Calculated properties

CuAu-type In0.5Ga0.5P / GFN1-xTB (tight binding) / volume per atom: 24.1 Å^3/atom
2H-Si0.5Ge0.5, at 2 GPa / GFN1-xTB (tight binding) / volume per atom: 22.6 Å^3/atom
GdAs2AlO6 (R3, rhombohedral), at 7.5 GPa / PBEsol / volume per atom: 12.0 Å^3/atom
Cs2SnI6 double perovskite / r²SCAN / volume per atom: 46.1 Å^3/atom; vs lab value: volume 43.67 Å³/atom (293 K, diffraction)